| Compound | Space group | Case | Functional | Remark | Net moment [μB per atom] | lab value |
|---|---|---|---|---|---|---|
| Pu2InSi | P4/mmm | - | HSE | not the ground state; doubtful: it relaxed to a cell whose proportions differ from the given one's by over 8% | 0.00 | - |
| FeCo2Pt5Ni2 | P2/m | - | LDA | - | 0.96 | - |
| Eu₄Sb₂O | I4/mmm | - | PBEsol+SOC | - | 3.97 | - |
| Sc₂FeCo₃ | R3̄m | +1.6% biaxial strain parallel to (0001) | WC | - | 0.62 | - |
| TiFeO₃ | Pm3̄m | - | r²SCAN | - | 1.03 | - |
| MnCo | Pm3̄m | uniaxially strained by +4.5% along [001], zero transverse strain | PBEsol+SOC | - | 2.02 | - |
| FeCo₄Ni₈ | C2/m | at p = 2 GPa | r²SCAN | - | 1.21 | - |
| K₃ScCo₂O₆ | Pnnm | - | PBE+U | - | 0.00 | - |
| Ir₃Fe₃Cu₂ | Cmmm | - | GGA-PBEsol | - | 1.11 | - |
| CrPt5P | P4/mmm | spins ferromagnetic | GGA-PBEsol | - | 0.46 | - |
| FePd5 | R32 | - | GGA-PBEsol | - | 0.82 | - |
| Ir3Co4 | Imm2 | - | BEEF-vdW | not the ground state | 0.93 | - |
| CrAs₂ (chromium diarsenide) | Pa3̄ | - | r²SCAN | - | 0.98 | - |
| TaVGe | P-62m | - | MS-B86bl | - | 0.41 | - |
| Co₈InSiAl₆ | Fmmm | - | GGA-PBEsol | - | 0.08 | - |
| Ba₂UMnO₆ | Fm3̄m | - | TPSSh | - | 0.50 | - |
| VSn₂SSe₅ | P3m1 | - | rev-vdW-DF2 | - | 0.12 | - |
| FeTi₂Ga₂ | P4/mbm | +1.5% biaxial strain parallel to (001) | r²SCAN | - | 0.25 | - |
| wolframite-type manganese molybdate | P2/c | -0.75% biaxial strain parallel to (001) | LC-ωPBE | - | 0.83 | - |
| Heusler Co₂FeSi | - | - | LDA | - | 1.24 | saturation moment per atom 1.5 μB (Heusler L2_1, low temperature magnetometry) |
| Ni₅Co₂Sn | I4/mmm | - | HSE | - | 0.81 | - |
| TiVMo₂O₆ | R3 | uniaxial strain ε = -1% along [0001] | HSE | doubtful | 0.10 | - |
| Eu2Pd2Al | Fdd2 | - | WC | - | 2.78 | - |
| MnNi₂As | P4/mmm | -2.4% biaxial strain parallel to (001) | LDA | - | 0.00 | - |
| Cu2CrSiSe4 | Pmn21 | +3.6% biaxial strain in the (100) plane, other dimensions held | vdW-DF2 | - | 0.50 | - |
| LiCrS₂ | P3̄m1 | fixed LiCrSe₂ cell | TPSS | - | 0.75 | - |
| MnCo2Al | Fm-3m | +1.5% biaxial strain in the (001) plane | TASK | - | 1.27 | unstrained MnCo2Al (Fm-3m): saturation moment per atom 1 μB |
| Ag₂ReF₆ | P3̄m1 | - | GGA-PBEsol | - | 0.33 | - |
| Sr2Ag2CoO2Se2 | I4/mmm | - | r²SCAN | - | 0.31 | - |
| Cr₃Au₅ | Cmmm | - | GGA-PBEsol | not the ground state | 1.50 | - |
| Mn₈Te₃Se₅ | Cm | - | HSE | not the ground state | 2.37 | - |
| Fe₄Co₄PtNi | Amm2 | - | PBEsol+SOC | - | 1.72 | - |